Q: What does r²SCAN+U give for Fe2SiO6 (P312, no. 149)?
A: The volume is 9 Å³ per atom.

Q: What does DFT-PBE give for GdMg3 (Fm-3m, no. 225)?
A: The volume is 25 Å³ per atom.
As measured, it has a volume of 24.41 Å³/atom (diffraction).

Q: What does DFT-PBE give for LiTiNiAl (F-43m, no. 216)?
A: The volume is 13 Å³ per atom.

Task: estimate the r²SCAN+rVV10 result for SrThTe2 (R-3m).
Answer: volume 33 Å³ per atom

Q: What does DFT-r2SCAN give for Mn2Bi3 (Ibam, no. 72)?
A: The volume is 26 Å³ per atom.

Q: What does DFT-r2SCAN give for Ti2N2ICl (Pmm2, no. 25)?
A: The volume is 19 Å³ per atom.

Q: What does r²SCAN+U give for RbCoO2 (P212121, no. 19)?
A: The volume is 16 Å³ per atom.

Q: What does DFT-HSE06 give for Ba2HgCdTe4 (I-42m, no. 121)?
A: The volume is 34 Å³ per atom.

Q: What does DFT-PBEsol give for LaSbCN2 (P21/m)?
A: The volume is 18 Å³ per atom.

Q: What does DFT-r2SCAN give for LaCd4 (I4/mmm)?
A: The volume is 25 Å³ per atom.

Q: What does r²SCAN+U give for cavoite (CaV3O7)?
A: The volume is 13 Å³ per atom.
Measurements on it find a volume of 13.00 Å³/atom (206 K, diffraction).

Task: estimate the r²SCAN+U result for Mn2O3(OH) (Pmc21, no. 26).
Answer: volume 9 Å³ per atom